{"formula": "CdPb₃Se₃Te", "sg": "R3m", "xc": "HSE06 hybrid DFT", "volume [Å³/atom]": 29}
{"formula": "LaPPt₅", "sg": "P4/mmm", "xc": "r2SCAN meta-GGA", "volume [Å³/atom]": 17}
{"formula": "Br₄CsGeRb", "sg": "I4mm", "xc": "HSE06 hybrid DFT", "volume [Å³/atom]": 39}
{"formula": "Ba₂HN₂", "sg": "C2/c", "xc": "SevenNet-0 (machine-learned potential)", "volume [Å³/atom]": 22}
{"formula": "CoPd₂Sc₃", "sg": "P4/mmm", "xc": "BLYP", "volume [Å³/atom]": 18}
{"formula": "LiSnBr3", "sg": "P21/m", "xc": "optB88-vdW", "volume [Å³/atom]": 31}
{"formula": "ZrSn2Ga", "sg": "I4/mmm", "xc": "HSEsol", "volume [Å³/atom]": 21}
{"formula": "Fe", "sg": "Fm3̄m", "case": "at 2.5 GPa", "xc": "vdW-DF2", "remark": "doubtful", "volume [Å³/atom]": 11, "experiment": "Fe (Fm-3m) at ambient pressure: volume = 11.58 Å³/atom (diffraction)"}
{"formula": "CdH₆IrNa", "sg": "F4̄3m", "xc": "r2SCAN+SOC", "volume [Å³/atom]": 9}
{"formula": "B1 CdS", "case": "+2% biaxial strain in the (001) plane", "xc": "SCAN+rVV10", "volume [Å³/atom]": 21, "experiment": "unstrained CdS (F-43m): volume = 24.81 Å³/atom (diffraction)"}
{"formula": "O₅Ta₂", "sg": "C2/m", "case": "-1% biaxial strain in the (100) plane", "xc": "DFT (PBEsol)", "volume [Å³/atom]": 18, "experiment": "unstrained O5Ta2 (Pmmm): volume = 12.73 Å³/atom (diffraction)"}
{"formula": "AgCo₄ZnZr₄", "sg": "C2/m", "xc": "SOGGA", "volume [Å³/atom]": 15}
{"formula": "MoS₄Zr", "sg": "Cm", "xc": "r2SCAN+D3(BJ)", "volume [Å³/atom]": 20}
{"formula": "SnGe3", "sg": "Cm", "xc": "DFT (PBEsol)", "volume [Å³/atom]": 26}
{"formula": "Al₆Cu₂Pt₃Rh", "sg": "I4mm", "case": "-1% biaxial strain in the (001) plane", "xc": "r2SCAN meta-GGA", "volume [Å³/atom]": 14}
{"formula": "ZrScAg8", "sg": "P4/m", "xc": "r2SCAN meta-GGA", "volume [Å³/atom]": 18}